First-principles data

compound, space group, system, method, remark, energy of formation [eV per atom], lab value
Pb0.629Ge0.371Te, "Fm-3m, No. 225", substitutionally disordered alloy, r²SCAN+rVV10, "The cell didn't keep the structure that is given, since the atoms of one kind of site moved 0.13 Å together, so its values are those of a distorted form", -0.3, -
Bi3IrO7, "P-1, No. 2", -, r2SCAN meta-GGA, -, -1.2, -
ordered Mg0.5Cd0.5Te, "Pmc2_1, No. 26", -, r²SCAN+rVV10, -, -0.8, -
Mn4Sb3As, P-6m2, -, r2SCAN meta-GGA, -, -0.3, -
ScGeSi (50% Si), "Cmcm, No. 63", substitutionally disordered alloy, r2SCAN meta-GGA, -, -0.9, -
GaP0.25As0.75, P63mc, random alloy, r2SCAN meta-GGA, -, -0.5, -
γ-titanium aluminide, -, -, r2SCAN meta-GGA, -, -0.4, formation enthalpy -72.7 kJ/mol
ordered AuTe0.5Se0.5, "Cm, No. 8", -, r²SCAN+rVV10, -, -0.1, -
ScS0.733As0.267, "Fm-3m, No. 225", substitutionally disordered alloy, r2SCAN meta-GGA, -, -2.0, -
LaV0.5Fe0.5O3, P21/c, random alloy, r²SCAN+U, -, -3.1, -
Cs2ZnAt4, "P2_1/m, No. 11", -, r²SCAN+rVV10, -, -1.2, -
LiTlO, "Pmmn, No. 59", -, r²SCAN+rVV10, -, -1.3, -
monoclinic Gd2O3, C2/m, -, r2SCAN meta-GGA, -, -3.7, "formation enthalpy -1819.6 kJ/mol (monoclinic, 298 K)"
Sc0.233Mg0.767S, Fm-3m, random alloy, r2SCAN meta-GGA, -, -1.7, -
Mg2Ge0.971C0.029, "Fm-3m, No. 225", substitutionally disordered alloy, r2SCAN meta-GGA, -, -0.3, -
Nd2Te5, "Cmcm, No. 63", -, r²SCAN+rVV10, -, -1.3, -